{"formula": "tetragonal LaSbTe", "sg": "P4/nmm, No. 129", "xc": "r2SCAN+rVV10", "formation energy [eV per atom]": -1.5}
{"formula": "orthorhombic NbRhSi", "sg": "Pnma, No. 62", "xc": "DFT-r2SCAN", "density [g/cm³]": 8.47, "cohesive energy [eV/atom]": 6.45, "states at Fermi level [per eV per atom]": 0.19}
{"formula": "monoclinic La₂FeCrO₆", "sg": "P2₁/c, No. 14", "xc": "r2SCAN+U", "volume [Å³ per atom]": 12}
{"formula": "FeMoCl6", "sg": "Cc", "case": "transition: Curie", "xc": "r2SCAN linear response, Monte Carlo", "Curie temperature by linear response [K]": 179}
{"formula": "MgSn(BO3)2", "sg": "R-3", "xc": "DFT-HSE06", "volume [Å³ per atom]": 10, "lab value": "volume 9.55 Å³/atom (diffraction)"}
{"formula": "orthorhombic Eu₃Pd₄Si₄", "sg": "Immm, No. 71", "xc": "DFT-r2SCAN", "shear modulus [GPa]": 40, "Young's modulus [GPa]": 106}
{"formula": "orthorhombic CsBaCl₃", "sg": "Pnma, No. 62", "xc": "r2SCAN+rVV10", "density [g/cm³]": 3.56, "cohesive energy [eV/atom]": 4.11}
{"formula": "cubic Cs₂OsCdH₆", "sg": "Fm3̄m, No. 225", "xc": "DFT-r2SCAN", "formation energy [eV per atom]": 0.0}